{"compound": "hexagonal delafossite YCuO₂", "system": "shear strain of +2.4% between the [112̄0] and [11̄00] directions", "method": "GLLB-SC", "computed band-gap energy [eV]": 4.86, "measured": "unstrained YCuO2 (phase not stated): optical gap = 3.5 eV"}
{"compound": "SnSTe", "space_group": "I2₁2₁2₁", "system": "-3% strain along [100], no Poisson relaxation", "method": "DD-RSH-CAM+SOC", "computed band-gap energy [eV]": 2.05}
{"compound": "Au₂InGaO₄", "space_group": "Pnnm", "method": "SCAN", "remark": "doubtful: the gap is so narrow that the bands may be crossed or inverted", "computed band-gap energy [eV]": 0.02}
{"compound": "rhombohedral potassium niobium oxide", "space_group": "R3m", "method": "HSE06 hybrid DFT", "computed band-gap energy [eV]": 3.89}
{"compound": "Ti₄C₂PSe", "space_group": "P6̄m2", "method": "HSE06 hybrid DFT", "computed band-gap energy [eV]": 0.00}
{"compound": "Y2AsTe", "space_group": "R3m", "system": "on the lattice of Sc2AsTe", "method": "PBEsol+SOC", "computed band-gap energy [eV]": 0.00}
{"compound": "Sb₂ScAlO₆", "space_group": "R3m", "system": "shear strain of +2.25% between the [11̄00] and [0001] directions", "method": "DFT (PBEsol)", "computed band-gap energy [eV]": 3.05}
{"compound": "BaZrO3", "space_group": "I4/mcm", "system": "-1.5% biaxial strain in the (001) plane", "method": "r²SCAN-L", "computed band-gap energy [eV]": 3.48, "measured": "unstrained BaZrO3 (cubic perovskite, Pm-3m): band gap = 5.33 eV"}
{"compound": "MgCd2Te3", "space_group": "Pm", "method": "r²SCAN+rVV10", "computed band-gap energy [eV]": 1.64}
{"compound": "Cs₂RuBrCl₅", "space_group": "I4mm", "method": "HSE12s", "remark": "doubtful: the run may have ended in a false, metastable or unconverged electronic or spin state", "computed band-gap energy [eV]": 0.00}
{"compound": "silver aluminium telluride (AgAlTe₂)", "space_group": "I4̄2d", "system": "(110) biaxial strain, ε∥ = +1.6%, ε⊥ = 0", "method": "HSE06 hybrid DFT", "computed band-gap energy [eV]": 1.93, "measured": "unstrained AgAlTe2 (chalcopyrite, I-42d): band gap = 2.35 eV"}
{"compound": "Co2NiAl", "space_group": "P4/mmm", "system": "at 12 GPa", "method": "WC", "computed band-gap energy [eV]": 0.00}
{"compound": "SnGeSiO₆", "space_group": "P312", "system": "-1.5% (0001) biaxial strain", "method": "HSE06 hybrid DFT", "computed band-gap energy [eV]": 4.57}
{"compound": "Ru₃InSi₂", "space_group": "P4/mmm", "method": "DFT (PBEsol)", "computed band-gap energy [eV]": 0.00}
{"compound": "D0c Pt₃Al", "method": "HSEsol+SOC", "computed band-gap energy [eV]": 0.00}
{"compound": "HfReSi", "space_group": "P6̄2m", "method": "BLYP", "computed band-gap energy [eV]": 0.00}
{"compound": "RbBe₄As₃", "space_group": "P4/mmm", "method": "HSE06 hybrid DFT", "computed band-gap energy [eV]": 1.09}
{"compound": "BaCa2ZnO4", "space_group": "Cmmm", "method": "HISS", "computed band-gap energy [eV]": 4.30}
{"compound": "La₂Ge₂Te", "space_group": "R3̄m", "method": "HSE06 hybrid DFT", "computed band-gap energy [eV]": 0.00}
{"compound": "BaZnBO₃F", "space_group": "P6̄", "system": "(112̄0) biaxial strain, ε∥ = +3%, ε⊥ = 0", "method": "RS-DDH", "computed band-gap energy [eV]": 6.81, "measured": "unstrained BaZnBO3F (P-6): optical gap = 5.56 eV (UV cut-off)"}
{"compound": "V", "space_group": "Im-3m", "system": "started as R-3m", "method": "HSE06 hybrid DFT", "computed band-gap energy [eV]": 0.00, "measured": "band gap = 0 eV (a metal, no gap)"}
{"compound": "KLi₃TiS₄", "space_group": "P4̄3m", "method": "DFT-LDA", "computed band-gap energy [eV]": 2.68}
{"compound": "Al2AsSb", "space_group": "Pmm2", "method": "HSE06 hybrid DFT", "computed band-gap energy [eV]": 1.22}
{"compound": "BaSrH₃Br", "space_group": "C2/m", "method": "evGW0@r²SCAN", "computed band-gap energy [eV]": 4.07}
{"compound": "SrRhGe₃", "space_group": "I4mm", "system": "at 10 gigapascals", "method": "rev-vdW-DF2", "computed band-gap energy [eV]": 0.00}
{"compound": "silver diphosphide (AgP₂)", "space_group": "P2₁/c", "method": "DSH", "computed band-gap energy [eV]": 1.21}
{"compound": "Pb₃SnSeTe₃", "space_group": "P4/mmm", "system": "+1% (001) biaxial strain", "method": "HSE06 hybrid DFT", "computed band-gap energy [eV]": 0.24}
{"compound": "Ta₂FeCoPt₄", "space_group": "Cmmm", "method": "HSE06 hybrid DFT", "computed band-gap energy [eV]": 0.00}
{"compound": "TaPt₂SSe₅", "space_group": "P3m1", "method": "r²SCAN+D3(BJ)", "computed band-gap energy [eV]": 0.00}
{"compound": "YSc₂GaN", "space_group": "P4/mmm", "method": "WC", "computed band-gap energy [eV]": 0.00}
{"compound": "GeSi₇", "space_group": "I4̄2m", "method": "M11", "computed band-gap energy [eV]": 5.00}
{"compound": "MgGeN2", "space_group": "P63/mmc", "system": "on the lattice of FeGeN2", "method": "DFT-LDA", "computed band-gap energy [eV]": 0.00, "measured": "MgGeN2 (Pna21): band gap = 4.28 eV (film, optical transmittance)"}